Computed values

## rhombohedral VWZr<sub>2</sub>C<sub>4</sub> (R-3m)
MACE-MPA-0 (machine-learned potential) results
lowest zone-centre optic mode frequency (negative when imaginary): 72.68 cm-1

## SnCd3SeTe3 (Amm2), +1.5% shear strain between [100] and [010]
HSE06 hybrid DFT results
calculated energy gap: 0.54 eV

## orthorhombic NbPt<sub>2</sub> (Immm)
MACE-MPA-0 (machine-learned potential) results
formation energy: -0.71 eV atom⁻¹

## orthorhombic tungsten(VI) oxide (Pbcn)
DFT (PBEsol) results
electron effective mass m*: 0.36 m_0
observed: WO3 (P21/c): electron mass 0.9 m_e (298 K, approximate value)

## tetragonal CoNi<sub>5</sub>Si<sub>3</sub> (I-4m2), in the CoPt<sub>5</sub>Si<sub>3</sub> lattice
r2SCAN meta-GGA results
K<sub>0</sub>: 63 GPa

## monoclinic Mg<sub>2</sub>HfZrN<sub>4</sub> (P2/m), +2% biaxial strain in (001), no Poisson relaxation
DFT (PBEsol) results
remark: doubtful
electron effective mass m*: 0.36 m_0

## monoclinic Zn<sub>2</sub>SO<sub>4</sub> (P2/c)
rev-vdW-DF2 results
cell volume per atom: 14.1 Å^3/atom

## DyPd2Pb (Fm-3m)
PBEsol+U results
net spin moment: 1.24 μB per atom

## C8H12Se4 (P-1)
rVV10 results
cell volume per atom: 12.0 Å^3/atom

## monoclinic Na<sub>2</sub>CuF<sub>4</sub> (P2<sub>1</sub>/c)
r2SCAN meta-GGA results
cell volume per atom: 11.9 Å^3/atom
observed: volume 12.26 Å³/atom (diffraction)

## Ti5C4 (I4/m)
r2SCAN meta-GGA results
cell volume per atom: 11.3 Å^3/atom

## tetragonal Ba<sub>4</sub>BiTe<sub>2</sub>I (I4/mmm)
DFT-LDA results
elastic constant C<sub>33</sub>: 79.49 GPa
elastic constant C<sub>44</sub>: 8.88 GPa
Poisson's ratio from the Hill-averaged bulk and shear moduli: 0.281
aggregate compressional wave velocity V<sub>P</sub>: 3.142 km/s
S-wave velocity of the polycrystalline material: 1.734 km/s
θ<sub>D</sub> from the mean sound velocity: 166.4 K

## orthorhombic TiZr<sub>2</sub>C<sub>2</sub> (Immm), (001)-plane biaxial strain: +2%
HSE12 results
DOS within ~0.2 eV of E<sub>F</sub>: 0.359 states/eV per atom
energy difference ΔE with respect to the unstrained lattice: 15.22 meV per atom
average in-plane stress (tensile positive): 8.247 GPa

## monoclinic C<sub>10</sub>H<sub>2</sub>I<sub>2</sub>O<sub>2</sub>S<sub>2</sub> (C2/c)
DD-r²SCANH results
calculated energy gap: 2.10 eV

## tetragonal AgNi (P4/mmm)
EAM (force field) results
G<sub>Hill</sub>: 37.52 GPa
isotropic Young's modulus in the Voigt–Reuss–Hill (VRH) scheme: 102.5 GPa
elastic constant C<sub>11</sub>: 188.4 GPa
elastic constant C<sub>12</sub>: 80.05 GPa
elastic constant C<sub>13</sub>: 115.0 GPa
elastic constant C<sub>33</sub>: 147.2 GPa

## rhombohedral iridium trioxide (R-3c)
DFT-LDA results
calculated energy gap: 0.00 eV

## monoclinic Co<sub>2</sub>Cu<sub>5</sub>Ni<sub>5</sub> (C2/m)
optPBE-vdW results
net spin moment: 0.44 μB per atom

## Sc3AlN4 (P2/m), +1.5% biaxial strain in the (100) plane, other dimensions held
r2SCAN meta-GGA results
energy difference ΔE with respect to the unstrained lattice: 7.412 meV per atom
average in-plane stress (tensile positive): 7.569 GPa

## monoclinic Pd<sub>4</sub>CoIr<sub>7</sub> (C2)
WC results
net spin moment: 0.22 μB per atom

## cubic SrCd<sub>5</sub> (F-43m)
HISS results
lowest zone-centre optic mode frequency (negative when imaginary): 46.10 cm-1

## rhombohedral Cd<sub>2</sub>InSbO<sub>6</sub> (R3), +2.25% uniaxial deformation along [0001], cell otherwise fixed
HSE06 hybrid DFT results
calculated smallest direct gap: 2.225 eV
m<sub>h</sub>* (harmonic average over directions): 2.222 m_0
energy difference ΔE with respect to the unstrained lattice: 3.627 meV per atom
uniaxial stress σ (positive in tension): 4.436 GPa

## Au2Pb3 (P63/mmc), -0.5% biaxial strain in the (0001) plane
DFT (PBEsol) results
cell volume per atom: 26.3 Å^3/atom

## orthorhombic TiVO<sub>4</sub> (Pmc2<sub>1</sub>)
PBEsol+U results
maximum site-projected spin moment: 1.048 μ_B

## triclinic Pd<sub>4</sub>Ge (P-1)
PET-OMat-S (machine-learned potential) results
lowest zone-centre optic mode frequency (negative when imaginary): 65.80 cm-1

## layered lithium chromium oxide (R-3m), ↑↓↑↓ spin stacking of (11-20) planes
PBEsol+U results
maximum site-projected spin moment: 2.932 μ_B
observed: LiCrO2 (R-3m): ordered moment 2.68 μB (for Cr, neutron diffraction)

## monoclinic CoSn (C2/m)
MACE-MPA-0 (machine-learned potential) results
K<sub>0</sub>: 133 GPa

## tetragonal BaMgPH (P4/nmm)
TASK results
calculated energy gap: 2.63 eV

## C40 titanium disilicide (P6<sub>2</sub>22)
DFT-LDA results
cell volume per atom: 13.5 Å^3/atom
observed: TiSi2 (Fddd): volume 14.14 Å³/atom (diffraction)

## tetragonal SrFe<sub>2</sub>Se<sub>4</sub> (I4/m)
r2SCAN meta-GGA results
DOS within ~0.2 eV of E<sub>F</sub>: 0.473 states/eV per atom
degree of spin polarisation around E<sub>F</sub>: 89.05 %
maximum site-projected spin moment: 2.841 μ_B

## AgAlGeSe4 (I-4)
DFT (PBEsol) results
elastic constant C<sub>13</sub>: 31.19 GPa
elastic constant C<sub>33</sub>: 53.61 GPa
elastic constant C<sub>44</sub>: 28.29 GPa
Poisson's ratio from the Hill-averaged bulk and shear moduli: 0.273
aggregate compressional wave velocity V<sub>P</sub>: 3.504 km/s
S-wave velocity of the polycrystalline material: 1.958 km/s

## hexagonal Au<sub>2</sub>Al (P6<sub>3</sub>/mmc)
DFT (PBEsol) results
DOS within ~0.2 eV of E<sub>F</sub>: 0.227 states/eV per atom

## SrCaMg4O6 (C2/m), +1% biaxial strain in the (001) plane
r2SCAN meta-GGA results
energy difference ΔE with respect to the unstrained lattice: 1.931 meV per atom
average in-plane stress (tensile positive): 2.835 GPa